Simulation summary

crystal & space group & case & theory & remark & result & experiment \\
\hline
tantalum niobium phosphide TaNb2P3 & #164 & - & SevenNet-0 (machine-learned potential) & - & V/N 16 Å³ per atom & - \\
Co2NiSi6 & P-3m1 & -0.5% biaxial strain in the (0001) plane & DFT-PBEsol & - & V/N 13 Å³ per atom & - \\
Ag-Zn compound AgZn & #123 & Cmmm starting structure & revPBE+D3(BJ) & - & V/N 15 Å³ per atom & AgZn (Pm-3m): volume 15.72 Å³/atom (diffraction) \\
Ru-Ni compound Ru3Ni & #36 & under uniaxial strain of -2% in the [001] direction & DFT-PBE & - & maximum distance from Ni to its first-shell neighbors 2.705 angstrom; average strain perpendicular to the loading direction 0.544 % & - \\
sodium cobalt fluoride NaCo2F7 & #15 & - & PBE+U & - & V/N 13 Å³ per atom & - \\
SrC2N2S2 & C2/c & -2% biaxial strain in the (001) plane & DFT-PBEsol & doubtful & electron band mass 1.41 m_0 & - \\
calcium bismuth iodide Ca4BiI5 & #139 & - & HSE06@PBE & - & calculated bandgap 2.6 eV & - \\
Zn-Al compound Zn2Al5 & #12 & - & DFT-PBE & - & incompressibility 75 GPa & - \\
ordered PbZr0.5Hf0.5O3 & #25 & +1% isotropic strain within the (001) plane & MACE-MPA-0 (machine-learned potential) & - & energy relative to the unstrained structure 2.013 meV per atom; average of the two in-plane principal stresses (tension taken as positive) 2.187 GPa & - \\
rock salt ZnS & - & - & DFT-r2SCAN & - & calculated bandgap 0.2 eV & ZnS (β, zincblende, F-43m): band gap 3.84 eV \\
ordered Sn0.25Ge0.625Si0.125 & #160 & - & DFT-PBEsol & - & formation energy from the elements 0.1 eV/atom & - \\
ordered Ba0.5Ca0.5TiO3 & #44 & +1% isotropic strain within the (001) plane & DFT-PBEsol & - & directional harmonic mean hole mass ⟨1/m_h*⟩⁻¹ 1.377 m_0; energy relative to the unstrained structure 2.432 meV per atom; average of the two in-plane principal stresses (tension taken as positive) 3.401 GPa & - \\
ordered In2S0.5Se2.5 & - & nanosheet & DFT-PBE & doubtful: it includes the strain energy of another functional's geometry & formation energy from the elements -0.5 eV/atom & - \\
Ga8SnGeO16 & P-1 & - & DFT-r2SCAN & - & formation energy from the elements -2.0 eV/atom & - \\
LaYGa2O6 & P-3m1 & - & DFT-PBE & - & formation energy from the elements -2.7 eV/atom & - \\
Sc2O2Se & #139 & - & AM05 & - & calculated lowest direct band-gap energy E_dir 2.001 eV & - \\
ZnSnO2 & P4mm & - & HSE06@PBE & - & calculated bandgap 2.2 eV & - \\
alpha-WB & - & -3% isotropic strain within the (001) plane & DFT (LDA) & - & calculated bandgap 0.0 eV & unstrained WB (I41/amd): band gap 0 eV (a metal, no gap) \\
D023 ZrAl3 & #139 & 8 GPa & DFT-PBE & - & V/N 16 Å³ per atom & ZrAl3 (I4/mmm) at ambient pressure: volume 17.28 Å³/atom (diffraction) \\
hafnium zirconium vanadium selenide HfZrVSe6 & - & nanosheet, ε_biax = +2% in plane & PW91 & - & calculated bandgap 0.0 eV & - \\
Zr2Nb4C3N3 & #156 & -2.4% isotropic strain within the (10-10) plane & DFT-PBEsol & - & electronic density of states near the Fermi level (within about 0.4 eV) 0.276 states/eV per atom & - \\
HfRu2IrO8 & C2/m & +2.4% uniaxial strain along [100] & MACE-MPA-0 (machine-learned potential) & - & energy relative to the unstrained structure 1.883 meV per atom; applied uniaxial stress (σ > 0 for tension) 2.391 GPa & - \\
ZrSi5C3Ge3 & #6 & - & DFT-PBEsol & - & V/N 15 Å³ per atom & - \\
ZrSiC2 & #186 & - & vdW-DF-cx & - & calculated bandgap 0.8 eV & - \\
scandium aluminum nitride Sc2AlN3 & #146 & - & DFT-r2SCAN & - & elastic modulus C13 130.5 GPa; elastic modulus C33 139.8 GPa; elastic modulus C44 132.7 GPa; Poisson's ratio (Hill) 0.315; polycrystalline longitudinal sound velocity 8.258 km s⁻¹; aggregate shear-wave velocity V_S 4.291 km s⁻¹ & - \\
Mg2HfSiO6 & #146 & - & SevenNet-0 (machine-learned potential) & - & incompressibility 155 GPa & - \\
Li7SbO6 & #146 & - & DFT-PBEsol & - & V/N 9 Å³ per atom & volume 9.05 Å³/atom (diffraction) \\
platinum palladium nickel silicide Pt4Pd3NiSi8 & #6 & +3% isotropic strain within the (001) plane & DFT-r2SCAN & - & a-axis lattice constant 6.175 angstrom; lattice parameter b 3.624 angstrom; cell parameter along the c axis 10.80 angstrom; density 9.504 g cm⁻³; ⟨d_NN⟩ 2.413 angstrom; shortest center-to-vertex distance in the Ni coordination polyhedron 2.361 angstrom & - \\
TiSiO4 & Cmmm & - & DFT-PBEsol & - & aggregate shear-wave velocity V_S 5.916 km s⁻¹; elastic-constant Debye temperature T_D 935.0 K & - \\
calcium copper nickel oxide Ca2CuNiO6 & #123 & - & DFT-PBEsol & - & a-axis lattice constant 3.720 angstrom; cell parameter along the c axis 7.518 angstrom; density 4.761 g cm⁻³; ⟨d_NN⟩ 2.010 angstrom & - \\
SiWO5 & Amm2 & - & DFT-PBEsol & - & density 6.074 g cm⁻³; ⟨d_NN⟩ 1.812 angstrom; a-axis lattice constant 3.643 angstrom; lattice parameter b 3.658 angstrom; cell parameter along the c axis 11.98 angstrom; mean distance between the silicon site and the 5 closest atoms 1.822 angstrom & - \\
beta-Si3N4 & #176 & - & non-SCC DFTB (tight binding) & - & V/N 10 Å³ per atom & volume 10.39 Å³/atom (200 K, diffraction) \\